Calculated properties

As measured, the (110) surface of GaP (F-43m) has an electron affinity of 3.74 eV ((110) face, photoemission ionisation energy less the band gap).
Q: What does RPBE give for the (110) surface plane of zinc-blende gallium monophosphide (film thickness 7.7 Å)?
A: The electron affinity is 3.91 eV.

Q: What does PBEsol give for the (001) surface plane of pyrite-type HAlO₂ (film thickness 11.9 Å)?
A: The electron affinity is 2.75 eV.

Task: estimate the HSE06 result for a nanosheet of hafnium(IV) sulfide.
Answer: electron affinity 4.88 eV

In experiments on BN (cubic, F-43m), the electron affinity is -0.3 eV.
Task: estimate the LDA result for a nanosheet of hexagonal boron nitride (space group P6̄m2, hexagonal) (3-layer slab).
Answer: electron affinity 1.76 eV

Q: What does PBE give for the (100) surface of orthorhombic ZnGeN2 (space group Pna21) (13.8 Å film)?
A: The electron affinity is 4.46 eV.

Q: What does HSE06@PBE give for the (001) surface of GeSiO4 (space group P21) (21.4 Å film)?
A: The electron affinity is 4.88 eV.

Task: estimate the optB88-vdW result for the (010) surface plane of monoclinic AlBN₂ (space group Cm, monoclinic) (film thickness 4.1 Å).
Answer: electron affinity 3.83 eV

Task: estimate the PBE+D3(BJ) result for the (100) surface plane of tetragonal SrCa₂F₆ (space group I4/mmm, tetragonal) (film thickness 7.8 Å).
Answer: electron affinity 0.90 eV

Task: estimate the PBEsol result for the (112̄0) surface plane of rhombohedral ZnTlGaO₄ (space group R3m, rhombohedral) (film thickness 8.5 Å).
Answer: electron affinity 5.42 eV

Task: estimate the PBE result for the (010) surface of Bi3SbSe2Te4 (space group Cm) (4.3 Å film).
Answer: electron affinity 3.28 eV

Experiment gives HfO2 (phase not stated) an electron affinity of 2.7 eV.
Q: What does HSE06@PBE give for the (001) surface plane of rutile hafnium(IV) oxide (film thickness 14.6 Å)?
A: The electron affinity is 1.64 eV.

Task: estimate the HSE06@PBE result for the (112̄0) surface plane of trigonal SiGe (space group P3m1, trigonal) (H-passivated thin film, t = 7.9 Å).
Answer: electron affinity 3.17 eV

Task: estimate the PBEsol result for the (010) surface plane of monoclinic Cd₃ZnSe₄ (space group Cm, monoclinic) (film thickness 6.3 Å).
Answer: electron affinity 4.02 eV

Q: What does PBE give for a nanosheet of Ga₆TeSe₂S₃ (remark: doubtful)?
A: The electron affinity is 3.86 eV.

Q: What does r2SCAN+D4 give for a nanosheet of monoclinic InGaSe₂ (space group Pm, monoclinic) (1 monolayer)?
A: The electron affinity is 4.03 eV.

Task: estimate the PBEsol result for the (100) surface plane of tetragonal barium tritelluride (space group P4̄2₁m, tetragonal) (film thickness 15.8 Å).
Answer: electron affinity 4.09 eV